Computed values

We ran HSE06 on monoclinic S1 Se1 Zr1 (space group No. 11) and found that its calculated bandgap energy is 1.3 eV. In the lab, S1 Se1 Zr1 (alloy, P-3m1) shows a band gap of 1.32 eV (optical absorption).
We ran r²SCAN on ScCuZnP2 (space group P3m1) and found that its calculated bandgap energy is 0.1 eV.